{"formula": "zinc metasilicate ilmenite", "xc": "r²SCAN", "remark": "without LO-TO splitting", "top optical phonon [cm-1]": 794}
{"formula": "TaZr2Mn", "sg": "Immm", "xc": "HISS", "remark": "without LO-TO splitting", "top optical phonon [cm-1]": 299}
{"formula": "Sr2Ca2As2S", "sg": "I4/mmm", "xc": "LDA", "remark": "without LO-TO splitting", "top optical phonon [cm-1]": 471}
{"formula": "Ti2Bi", "sg": "I4/mmm", "case": "ε_biax = +3% in the (100) plane, all other strains zero", "xc": "r²SCAN", "remark": "without LO-TO splitting", "top optical phonon [cm-1]": 259}
{"formula": "cadmium sulfide", "sg": "P4_2/mnm", "case": "uniaxial strain ∥ [110]: -1.2%", "xc": "r2SCAN+D4", "remark": "without LO-TO splitting", "top optical phonon [cm-1]": 318, "experiment": "CdS (F-43m): highest zone-centre phonon = 246 cm⁻¹ (film, 4.1 nm, 100 K, in situ resonant Raman)"}
{"formula": "CdGaBiSe", "sg": "R3m", "xc": "HSE06", "remark": "without LO-TO splitting", "top optical phonon [cm-1]": 218}
{"formula": "Pb3FeNb2O9", "sg": "P-3m1", "xc": "r²SCAN", "remark": "without LO-TO splitting", "top optical phonon [cm-1]": 761}
{"formula": "Li3Sb", "sg": "Fm-3m", "case": "+1.2% shear strain between [110] and [001]", "xc": "HSE06", "remark": "without LO-TO splitting", "top optical phonon [cm-1]": 349}
{"formula": "Mn2Bi", "sg": "P4/nmm", "xc": "HSE06", "remark": "not the ground state; doubtful; without LO-TO splitting", "top optical phonon [cm-1]": 187}
{"formula": "BaSr3Ni4Si4", "sg": "I4mm", "case": "pressurized to 3 GPa", "xc": "PET-MAD-S 1.6 (machine-learned potential)", "remark": "without LO-TO splitting", "top optical phonon [cm-1]": 331}
{"formula": "TiNbRu3Al", "sg": "Amm2", "xc": "PBEsol", "remark": "without LO-TO splitting", "top optical phonon [cm-1]": 329}
{"formula": "antiperovskite Cr3PtN", "xc": "BEEF-vdW", "remark": "not the ground state; doubtful; without LO-TO splitting", "top optical phonon [cm-1]": 645}
{"formula": "In2ZrF6", "sg": "C2/m", "xc": "PBEsol", "remark": "without LO-TO splitting", "top optical phonon [cm-1]": 567}
{"formula": "Sr6S5Se", "sg": "C2/m", "xc": "PBEsol", "remark": "without LO-TO splitting", "top optical phonon [cm-1]": 237}
{"formula": "YAsTe", "sg": "P4/nmm", "case": "pressurized to 3 GPa", "xc": "PBEsol", "remark": "without LO-TO splitting", "top optical phonon [cm-1]": 209}
{"formula": "LaY2NC2", "sg": "P-3m1", "case": "ε_biax = +2% in the (0001) plane, all other strains zero", "xc": "HSE06", "remark": "without LO-TO splitting", "top optical phonon [cm-1]": 459}